We ran r2SCAN on orthorhombic Pb3CdSn2S6 (No. 65) (+0.75% biaxial strain in the (100) plane) and found that its energy relative to the unstrained cell is 1.129 meV/atom and its mean in-plane stress, positive in tension is 1.014 GPa.
When trigonal InScN2 (No. 156) (+1% biaxial strain in the (0001) plane) is calculated with PBEsol, the mean electron mass is 0.19 electron masses.
In the lab, SrBiO2Br (Cmcm) shows a volume of 20.88 Å³/atom (diffraction). We ran PBEsol on orthorhombic SrBiO2Br (No. 63) and found that its volume is 20.6 Å³ per atom.
When rhombohedral NaMoO2 (No. 166) is calculated with LDA (VWN), the density of states within about 0.2 eV of the Fermi level is 0.267 states/eV per atom and the mean Fermi velocity is 6.512 10⁵ m/s.
When Pd9Al2Ge (P-3m1) is calculated with vdW-DF2, the theoretical band gap is 0.00 eV.
When cubic TiTaIr4 (No. 216) is calculated with WC (remark: doubtful: it includes the strain energy of another functional's geometry), the energy of formation is -0.27 eV per atom.
When EuZnSi (Immm) (-0.8% biaxial strain in the (100) plane) is calculated with PBEsol, the longest distance from Eu to its first shell of neighbours is 3.150 Å.
When rhombohedral HfVO4 (No. 166) is calculated with PBEsol, the volume is 9.6 Å³ per atom.
When trigonal SnSi2CGe2 (No. 156) is calculated with rev-vdW-DF2, the lattice constant a is 3.214 Å, the lattice constant c is 12.35 Å, the density is 4.994 g/cm³ and the mean distance to the nearest neighbour is 2.242 Å.
We ran PBE+D3 on a sheet of BiSbTe3 (-1.5% biaxial strain in its plane) and found that its hole mass (harmonic mean over directions) is 0.265 m_e, its energy relative to the unstrained cell is 3.765 meV/atom and its mean in-plane stress, positive in tension is -1.258 N/m.
When an atomically thin sheet of lead tetrafluoride is calculated with PBE0, the ionization potential is 12.39 eV.
When orthorhombic tetraindium triselenide (No. 58) (+3.6% biaxial strain in the (001) plane, other dimensions held) is calculated with PBEsol, the energy relative to the unstrained cell is 13.40 meV/atom and the mean in-plane stress, positive in tension is 1.948 GPa.